How well do first-principles methods describe Zr2Ni12P7 (P-6)?

Volume. Calculations give 11.95 Å³/atom with GGA-PBE and 11.75 Å³/atom with r²SCAN. Experiment gives 11.93 Å³/atom (diffraction).

Lattice constant a. Calculations give 8.988 Å with GGA-PBE. Measurements give 8.994 Å (diffraction).

Lattice constant c. Calculations give 3.588 Å with GGA-PBE. Experiment gives 3.575 Å (diffraction).